| formula | symmetry | system | functional | cell volume per atom [Å^3/atom] | measured |
|---|---|---|---|---|---|
| Pm$_2$Ac$_3$AsS$_3$ | P3m1 | - | r²SCAN | 29.7 | - |
| europium carbodiimide | R$\bar{3}$m | - | GGA-PBE | 16.8 | - |
| W3MoO8 | P1 | no spin | r²SCAN | 11.0 | - |
| PdIrSe$_2$ | P4$_2$/m | - | r²SCAN | 19.6 | - |
| LaPt2Sn | P63/mmc | - | GGA-PBE | 22.4 | - |
| LiIrCdH6 | F-43m | - | r²SCAN | 8.7 | - |
| elpasolite cesium sodium yttrium fluoride | - | - | r²SCAN+rVV10 | 17.9 | - |
| Pd2B | Pnnm | - | r²SCAN | 12.7 | volume 12.47 Å³/atom (diffraction) |
| Lu$_2$TiO$_5$ | P2$_1$/m | - | r²SCAN | 12.7 | - |
| CsLaTe4 | P4/nbm | - | GGA-PBE | 40.4 | - |
| CsCuSe$_4$ | P2$_1$ | - | r²SCAN | 31.3 | - |
| ZnGe5As2 | P2 | - | r²SCAN+rVV10 | 22.5 | - |
| Cs$_2$AuP | Cmcm | - | r²SCAN | 35.2 | - |
| CsIr2SiAs | I4mm | - | r²SCAN | 24.3 | - |
| Cu$_3$Au$_2$O$_6$ | C2 | - | r²SCAN | 12.5 | - |
| magnesium iron hexahydride | Fm$\bar{3}$m | - | GGA-PBE | 7.3 | volume 7.38 Å³/atom (diffraction) |
| NiCoF$_6$ | P2$_1$/c | - | r²SCAN+U | 11.6 | - |
| Ag$_2$NiF$_8$ | P$\bar{1}$ | - | r²SCAN+U | 13.4 | - |
| LaMgPdHg | Cmc21 | - | GGA-PBE | 23.5 | - |
| zircon-type scandium vanadate | - | - | r²SCAN | 11.7 | volume 11.72 Å³/atom (diffraction) |
| Na$_2$Cu$_2$SeS | P$\bar{6}$m2 | - | r²SCAN | 18.8 | - |
| Na$_2$CaCu$_3$O$_6$ | C2/m | - | r²SCAN | 11.7 | - |
| ScCrFeSi2 | I-4m2 | - | r²SCAN | 14.7 | - |
| nickel gallium sulfide | P$\bar{3}$m1 | - | r²SCAN | 20.1 | - |
| potassium hydrogen sulfate | P2$_1$2$_1$2$_1$ | - | r²SCAN | 14.2 | KHSO4 (Pbca): volume 13.95 Å³/atom (diffraction) |
| double perovskite Gd$_2$ZnMnO$_6$ | - | - | GGA-PBE | 11.5 | - |
| Zr$_2$NCl$_2$ | R$\bar{3}$m | - | r²SCAN+rVV10 | 17.9 | - |
| Lu$_2$CdTe$_4$ | Fd$\bar{3}$m | - | r²SCAN+rVV10 | 33.7 | - |
| hexagonal cesium tetrafluoroaluminate | - | - | GGA-PBE | 17.0 | volume 16.12 Å³/atom (diffraction) |
| monoclinic TbMoO₄Cl | C2/m, No. 12 | - | r²SCAN | 17.4 | - |
| Mn$_2$FeF$_6$ | P$\bar{3}$1m | - | GGA-PBE | 12.8 | - |
| Cs$_2$ScIO$_6$ | Fm$\bar{3}$m | - | r²SCAN+rVV10 | 14.3 | - |